Simulation summary

As2Se3 [R-3m, no. 166] was studied in rev-vdW-DF2, where its volume equals 23.2 Å³ per atom. In the lab, As2Se3 (P21/c) shows a volume of 25.93 Å³/atom (diffraction). Cs2NaP [P63/mmc] was studied in DFT-LDA (remark: doubtful: it relaxed to a cell whose proportions differ from the given one's by over 8%), where its volume equals 34.5 Å³ per atom. Nb2Co [I4/mcm, no. 140] (-1.5% biaxial strain in the (110) plane) was studied in HSE06 hybrid DFT, where its volume equals 15.0 Å³ per atom. CaZn2P2 [P-3m1, no. 164] was studied in GGA-PBEsol, where its volume equals 18.5 Å³ per atom. Experiment gives it a volume of 19.31 Å³/atom (diffraction). TiMo2Ru3 [P4/mmm, no. 123] was studied in r2SCAN meta-GGA, where its volume equals 14.5 Å³ per atom. Within r2SCAN+rVV10, BaCdIn3 [I4mm, no. 107] is found to have a volume of 28.8 Å³ per atom. La2GaSi2Ge [P-6m2, no. 187] was studied in GGA-PBEsol, where its volume equals 21.8 Å³ per atom. Within rMS-RPBEl, Ti3In2Al [P4/mmm, no. 123] is found to have a volume of 18.2 Å³ per atom.